First-principles data

Q: What does HSE06 give for O3-NaTiO2 (R-3m)?
A: The atomic volume is 10.9 Å3/atom.

Q: What does r2SCAN give for TaBa3Se5 (P63/mcm, #193)?
A: The atomic volume is 28.8 Å3/atom.

Task: estimate the r2SCAN result for Sn4IrLi (I4/mcm, #140).
Answer: atomic volume 20.8 Å3/atom
Experiment gives it a volume of 20.21 Å³/atom (diffraction).

Task: estimate the r2SCAN result for RuPd2Be2 (I4/mmm).
Answer: atomic volume 11.7 Å3/atom

Task: estimate the r2SCAN result for ZnNaH3 (Pbcm, #57).
Answer: atomic volume 11.4 Å3/atom

Q: What does r2SCAN+rVV10 give for CsRbPd2F6 (P4/mmm)?
A: The atomic volume is 16.0 Å3/atom.

Q: What does PBE give for AgCa3 (Pnma, #62)?
A: The atomic volume is 34.4 Å3/atom.

Task: estimate the r2SCAN result for HfC (P63/mmc, #194).
Answer: atomic volume 13.2 Å3/atom

Task: estimate the HSEsol result for SnCdNa2S4 (I-4, #82).
Answer: atomic volume 26.1 Å3/atom

Q: What does optB86b-vdW give for ScSbO3 (R-3, #148)?
A: The atomic volume is 16.1 Å3/atom.

Task: estimate the r2SCAN result for LaSc4Al5 (R-3m) (no spin).
Answer: atomic volume 20.9 Å3/atom

Task: estimate the optB86b-vdW result for TaTeSe (P63mc).
Answer: atomic volume 24.2 Å3/atom

Task: estimate the PBE result for AlTl3F6 (P-3m1, #164).
Answer: atomic volume 19.9 Å3/atom

Task: estimate the r2SCAN+U result for CrF4 (C2).
Answer: atomic volume 20.0 Å3/atom
Measurements on CrF4 (C2/c) find a volume of 12.42 Å³/atom (diffraction).

Q: What does PBE give for VScSi (P4/nmm, #129)?
A: The atomic volume is 16.7 Å3/atom.

Task: estimate the r2SCAN+rVV10 result for ZnTe (P-3m1).
Answer: atomic volume 28.2 Å3/atom
As measured, ZnTe (F-43m) has a volume of 28.22 Å³/atom (diffraction).